Simulation summary

According to r2SCAN meta-GGA, Y3LuGa3B in Cm has a formation enthalpy of -0.6 eV/atom.
According to rev-vdW-DF2, trigonal Sn2MgTe3 in P-3m1, trigonal (remark: doubtful: it includes the strain energy of another functional's geometry) has a formation enthalpy of -0.5 eV/atom.
According to r2SCAN meta-GGA, tetragonal V2LuYSe8 in I-4, tetragonal (-0.75% isotropic strain within the (001) plane) has an atomic volume of 25 Å3/atom.
At the r2SCAN+D3(BJ) level, trigonal GaInTe2 in P3m1, trigonal shows a formation enthalpy of -0.4 eV/atom.
Experimentally, AgGaS2 (I-42d) has a band gap of 2.64 eV (300 K, direct, absorption). According to DFT (PBEsol), trigonal silver gallium disulfide in P3m1, trigonal has a computed Eg (direct) of 1.075 eV.
At the DFT (PBEsol) level, monoclinic Mg2Ba4Sb3As in Cm, monoclinic shows a ΘD (elastic) of 199.5 K and a mh* (harmonic average over directions) of 0.335 m_e.
At the r2SCAN meta-GGA level, rhombohedral Ga2In3P3Sb2 in R3m, rhombohedral (uniaxial strain ∥ [1-100]: +3%, transverse dimensions constant) shows a mean NN distance of 2.544 Å, a shortest P–neighbor distance in the first coordination shell of 2.376 Å and a maximum first-shell P–neighbour separation r_max of 2.619 Å.
According to PET-OMat-S (machine-learned potential), tetragonal OsYGe3 in I4mm, tetragonal has an isotropic shear modulus μ (Hill approximation) of 33.19 GPa, a VRH Young's modulus of 89.95 GPa, a stiffness matrix element C11 of 140.7 GPa, a stiffness matrix element C12 of 84.01 GPa, a stiffness matrix element C13 of 80.33 GPa and a stiffness matrix element C33 of 160.4 GPa.
According to HSE06 hybrid DFT, tetragonal La2MgSiO6 in I4/m, tetragonal has a computed band gap of 4.9 eV.
According to PET-OMAD-S+D3(BJ) (machine-learned potential), K2CaTe2 in Ibam has a bulk modulus B0 of 17 GPa.
Measurements on Rh (Fm-3m) find a volume of 13.75 Å³/atom (diffraction). At the PET-OMAD-S (machine-learned potential) level, tetragonal elemental rhodium in I4/mmm, tetragonal shows an atomic volume of 14 Å3/atom.
According to r2SCAN meta-GGA, Ga3B2P5 in Imm2 has a formation enthalpy of -0.3 eV/atom.
At the PET-OMat-S (machine-learned potential) level, hexagonal MoYB4 in P6/mmm, hexagonal shows a formation enthalpy of -0.5 eV/atom.
At the vdW-DF-cx level, monoclinic ZrHfS4 in P2/m, monoclinic (-2.4% biaxial strain parallel to (001), zero out-of-plane strain) shows a computed Eg (direct) of 0.868 eV.
At the DFT-LDA level, V3B4 in Immm shows a density of electronic states g(E) within roughly 0.2 eV on either side of the Fermi level of 0.395 states/eV per atom.
At the OFR2 level, tetragonal CuSrO2 shows an atomic volume of 13 Å3/atom.
According to PET-OMAD-S (machine-learned potential), Ir3CuAl4 in P4/mmm has a bulk modulus B0 of 199 GPa.
At the MACE-MPA-0 (machine-learned potential) level, tetragonal Co4MoTi5 in P4/mmm, tetragonal shows a frequency of the lowest Γ-point optical mode (negative values denote imaginary frequencies) of 55.59 cm⁻¹.
According to DFT (PBEsol), rhombohedral Cd5S2Se2Te in R3m, rhombohedral has a density of electronic states g(E) within roughly 0.2 eV on either side of the Fermi level of 0.158 states/eV per atom.
At the DFT (PBEsol) level, orthorhombic dicalcium germanate in Ama2, orthorhombic shows a me* of 0.42 m_e.
At the PET-OMat-S (machine-learned potential) level, rhombohedral RuKSe2 in R3m, rhombohedral shows a frequency of the lowest Γ-point optical mode (negative values denote imaginary frequencies) of 94.17 cm⁻¹.
According to GFN1-xTB (tight binding), orthorhombic In5P4As in Imm2, orthorhombic has a bulk modulus B0 of 65 GPa.
At the DFT (PBEsol) level, rhombohedral Al4GaP5 in R3m, rhombohedral shows a frequency of the lowest Γ-point optical mode (negative values denote imaginary frequencies) of 63.13 cm⁻¹, a mean electronic dielectric constant ε∞ of 8.746, an orientation-averaged phonon thermal conductivity at room temperature of 43.10 W m-1 K-1, a lattice thermal conductivity perpendicular to the c axis at room temperature of 51.65 W m-1 K-1, a directionally averaged lattice thermal conductivity at room temperature without isotope scattering of 43.68 W m-1 K-1 and a static refractive index n(0) averaged over directions of 2.957.
At the r2SCAN meta-GGA level, tetragonal VCaO2H in P4/mmm, tetragonal (remark: not the ground state; doubtful) shows a ρ_calc of 4.054 g/cm³, a mean NN distance of 1.977 Å, a length of lattice vector a of 3.820 Å, a unit-cell parameter c of 3.482 Å and a mean distance between the calcium site and the 12 closest atoms of 2.623 Å.
At the DFT (PBEsol) level, hexagonal KIF2 in P63/mmc, hexagonal (remark: without LO-TO splitting) shows a highest phonon wavenumber at q = 0 (without LO–TO splitting) of 468 cm⁻¹.
At the PET-OMat-S (machine-learned potential) level, cubic Ba2P in Fm-3m, cubic (remark: without LO-TO splitting) shows a highest phonon wavenumber at q = 0 (without LO–TO splitting) of 169 cm⁻¹.
According to DFT (PBEsol), Rb2Na2MgZn3P4 in Fmm2 has a mh* (harmonic average over directions) of 0.506 m_e, an isotropic shear modulus μ (Hill approximation) of 17.21 GPa, a VRH Young's modulus of 42.83 GPa, a frequency of the highest optical mode at Γ in the computed cell of 346.8 cm⁻¹, a Hill-averaged Poisson ratio of 0.245 and a speed of sound (longitudinal, polycrystalline) of 3.861 km s⁻¹.
At the rVV10 level, NSe2 in Im-3 shows a computed band gap of 0.2 eV.
At the r2SCAN meta-GGA level, tetragonal Li4OBr2 in I4/mmm, tetragonal (remark: without LO-TO splitting) shows a highest phonon wavenumber at q = 0 (without LO–TO splitting) of 524 cm⁻¹.
According to DFT-LDA, orthorhombic Li4WTa5 in Cmmm, orthorhombic has a density of electronic states g(E) within roughly 0.4 eV on either side of the Fermi level of 0.714 states/eV per atom and a mixing energy relative to Ta3Li2 and W3Li2 in the I4/mmm structure of -39.24 meV atom⁻¹.
At the rigid-ion Morse (force field) level, monoclinic SnSiO4 in P2/c, monoclinic shows an isotropic shear modulus μ (Hill approximation) of 76.61 GPa, a VRH Young's modulus of 190.4 GPa, a Hill-averaged Poisson ratio of 0.242, a speed of sound (longitudinal, polycrystalline) of 6.317 km s⁻¹, a vt (polycrystal) of 3.683 km s⁻¹ and a ΘD (elastic) of 558.5 K.
According to HSE06+D3(BJ), hexagonal germanium disulphide in P63mc, hexagonal (in the unit cell of TiS2) has a computed Eg (direct) of 1.666 eV.